DFT results

[GFN1-xTB (tight binding)] GaAl2As3 (space group P3m1): mean atomic volume = 22.4 Å³/atom
[PBEsol] Zr2MoN (space group P6_3/mmc, #194) (remark: without LO-TO splitting): highest optical phonon frequency at Γ = 509 cm^-1
[PBEsol+D3] rock-salt indium monotelluride: D(E) averaged from about 0.2 eV below to about 0.2 eV above EF = 0.432 states/eV per atom, average electron speed at the Fermi level = 10.69 10⁵ m/s
[r²SCAN] LuCu2Si2 (space group I4/mmm, #139), same cell size and shape as CaCu2Si2: D(E) averaged from about 0.2 eV below to about 0.2 eV above EF = 0.230 states/eV per atom, orientationally averaged unscreened plasma frequency = 5.183 eV, ab-plane unscreened plasma frequency = 5.136 eV, unscreened plasma frequency along c = 5.277 eV, orientationally averaged ρλ figure of merit = 15.83 10⁻¹⁶ Ω m², basal-plane resistivity scaling figure of merit (ρ0λ) = 17.18 10⁻¹⁶ Ω m²
[rSCAN] SrPd2Si2 (space group I4/mmm, #139): mean atomic volume = 18.5 Å³/atom
[LDA] rock-salt LaTe (space group Fm-3m): D(E) averaged from about 0.2 eV below to about 0.2 eV above EF = 0.675 states/eV per atom, average electron speed at the Fermi level = 6.539 10⁵ m/s, Hill shear modulus = 24.47 GPa, polycrystalline Young's modulus (Hill) = 65.36 GPa, elastic constant C11 = 172.6 GPa, elastic constant C12 = 13.17 GPa
[PBEsol] L12 ScGa3: ρ = 6.358 g cm⁻³, average nearest-neighbor distance ⟨dNN⟩ = 2.863 Å, unit cell dimension a = 4.049 Å, average distance from the Ga site to its 12 nearest neighbors = 2.863 Å; vs lab value: a = 4.095 Å (diffraction)
[PET-OMat-S (machine-learned potential)] VWSi (space group F-43m, #216): elastic constant C11 = 122.5 GPa, elastic constant C12 = 150.6 GPa, elastic constant C44 = 0.74 GPa
[LDA] NaCl-type calcium selenide, at 2 GPa: conduction-band effective mass = 0.36 m₀
[PBEsol] BaNi2P2 (space group I4/mmm, #139): mean atomic volume = 17.7 Å³/atom
[PBE] WMoB (space group P3m1), on the lattice of WMoC: D(E) averaged from about 0.2 eV below to about 0.2 eV above EF = 0.383 states/eV per atom, average electron speed at the Fermi level = 5.953 10⁵ m/s
[r²SCAN] infinite-layer CaCuO2: mean atomic volume = 11.6 Å³/atom
[PBEsol] MgZn2S3 (space group I-4m2, #119) (remark: without LO-TO splitting): highest optical phonon frequency at Γ = 385 cm^-1
[MACE-MPA-0 (machine-learned potential)] beryllium (space group P6_3/mmc, #194), -1.5% equibiaxial strain in (10-10): strain energy Es = 4.351 meV/atom, direction-averaged in-plane stress σip (positive for tension) = -6.215 GPa
[PBEsol] cristobalite-type boron arsenate, at 2.5 GPa: conduction-band effective mass = 0.65 m₀
[PET-OMat-S (machine-learned potential)] TiIrCoAl (space group P4mm, #99): formation energy from the elements = -0.74 eV/atom